## YSbO$_4$ (P$\bar{1}$, #2)
r2SCAN meta-GGA results
cell volume per atom: 12.5 A^3/atom

## orthorhombic SrPbO3 (Pnma), no spin
r2SCAN meta-GGA results
cell volume per atom: 14.8 A^3/atom
experiment: SrPbO3 (Pnma): volume 14.54 Å³/atom (diffraction)

## La2Sb3O9H3 (Pnma)
r2SCAN meta-GGA results
cell volume per atom: 13.8 A^3/atom

## BaV$_{10}$O$_{17}$ (C2/c, #15)
r2SCAN+U results
cell volume per atom: 10.8 A^3/atom